r2SCAN meta-GGA gives Ag4TeSe3S4 (space group P1) an enthalpy of formation of -0.03 eV per atom. r2SCAN meta-GGA predicts that monoclinic TaZrN3 (space group C2/m) has a V/N of 13.3 A^3/atom. HSE06 hybrid DFT predicts that tetragonal CuThPO (space group P4/nmm) has a volumetric mass density of 9.07 g/cm^3. a fit to the RPA's screening (on r2SCAN's bands) predicts that LiAsTe2 (space group R-3m) has an inverse screening radius of 1.16 Å⁻¹. G₀W₀@r2SCAN predicts that tetragonal K2BrClF2 (space group I4mm) (start: r²SCAN) has a minimum over k of Ec(k) − Ev(k) in r2SCAN-based G0W0 of 6.65 eV and a ΔEg (direct minus fundamental, G0W0 from r²SCAN) of 0.00 eV. r2SCAN+rVV10 gives monoclinic ordered GaBr1.5Cl0.5 (space group Cm) a magnetic moment per atom of 0.00 μ_B/atom. r2SCAN meta-GGA gives orthorhombic ordered Mg0.25Hg0.75 (space group Imm2) a magnetic moment per atom of 0.00 μ_B/atom. r2SCAN+rVV10 gives tetragonal PbBI5 (space group P4/n) an electron effective mass for density of states calculations of 2.74 m0, a minimum directional electron effective mass of 0.11 m0, a heaviest principal electron mass of 5.40 m0, an energy separation to the next conduction band at the CBM of 0.03 eV, a valence-band DOS effective mass of 1.16 m0 and a minimum eigenvalue of the hole effective-mass tensor of 0.21 m0. r2SCAN, of the electrons alone, at long wavelengths gives NaScSi2O6 (space group C2/c) a refractive index (RI) of 1.717 and a refractive index anisotropy (Δn) of 0.028. As measured, NaScSi2O6 (C2/c) has a refractive index of 1.715 (at 589 nm, middle principal value, optical measurement). linear response in PBEsol predicts that hexagonal Au2Th (space group P6/mmm) has an EPC constant λ of 0.34. DFT (PBEsol) predicts that Zr2Nb3Se (space group P4/nmm) has an Allen–Dynes logarithmic average frequency of 12.8 meV, a clean-limit London penetration depth of 63 nm, a clean-limit coherence length of 24 nm, a superconducting gap anisotropy on the Fermi surface of 42 % and a λ × mean-squared phonon energy of 244 meV². r2SCAN meta-GGA predicts that orthorhombic LuLiO2 (space group Pnma) has an electronic dielectric constant of 3.60, a lowest optical phonon frequency of 58 1/cm, a highest optical phonon frequency for q → 0 including the nonanalytic term of 715 1/cm and a vibrational frequency of lithium moving in phase with its own copies of 444 1/cm. r2SCAN meta-GGA predicts that SrNbO3 (space group Im-3) has a V/N of 13.1 A^3/atom. When SrNbO3 (Pnma) is measured, the volume is 13.07 Å³/atom (diffraction). r2SCAN meta-GGA gives tetragonal ScY2S2 (space group I4/mmm) a magnetic moment per atom of 0.00 μ_B/atom. r2SCAN+rVV10 predicts that orthorhombic PbBrF (space group Pnma) has a magnetic moment per atom of 0.00 μ_B/atom. r2SCAN meta-GGA predicts that trigonal Y2CaS3 (space group P-3m1) has a volumetric mass density of 4.01 g/cm^3, a ΔE vs. competing phases of -3 meV atom⁻¹, a cohesive energy of 5.53 eV per atom and a density of states at the Fermi level of 0.29 per eV per atom.